Q: What does rev-vdW-DF2 give for Cu2IBr (P-4m2)?
A: The cell volume per atom is 25.1 Å3/atom.

Q: What does hybrid DFT (HSE06) give for CuTlSi$_{2}$P$_{4}$ (I$\bar{4}$)?
A: The cell volume per atom is 19.8 Å3/atom.

Q: What does r²SCAN+rVV10 give for InSeBr (C2/m)?
A: The cell volume per atom is 28.1 Å3/atom.

Experimentally, LaNbO4 (C2/c) has a volume of 13.85 Å³/atom (diffraction).
Q: What does DFT (r2SCAN) give for fergusonite LaNbO$_{4}$ (C2/c)?
A: The cell volume per atom is 14.0 Å3/atom.